First-principles data

silicon nitride, (0001) film, ca. 7 Å thick | PBE+D3(BJ) | ionization potential 5.77 eV
table salt (001), 8.4 Å slab | GGA-PBE | ionization potential 6.71 eV; vs measured: NaCl (Fm-3m): ionisation energy = 8.54 eV (photoelectric threshold)
stishovite (silicon dioxide), (001) facet, 6.7 Å slab | PW91 | ionization potential 6.99 eV; vs measured: SiO2 (amorphous): ionisation energy = 9.4 eV
α-tin(II) selenide (Pnma), sheet, 1L | rev-vdW-DF2 | ionization potential 4.49 eV; vs measured: SnSe (orthorhombic (GeS-type, Pnma)): ionisation energy = 4.92 eV ((100) face, XPS secondary cut-off)
Sn2S3Se (C2/m), sheet, 1 layer | DFT-LDA | ionization potential 6.34 eV
ilmenite-type MgGeO3 (R-3), (0001) surface, 9.3 Å film | GGA-PBE | ionization potential 5.79 eV
lanthanum lutetium oxide (11-20) (P3m1), 7.5 Å slab | GGA-PBE | ionization potential 4.17 eV
monoclinic aluminium niobate (100) (C2/m), 5.8 Å slab | revPBE | ionization potential 7.32 eV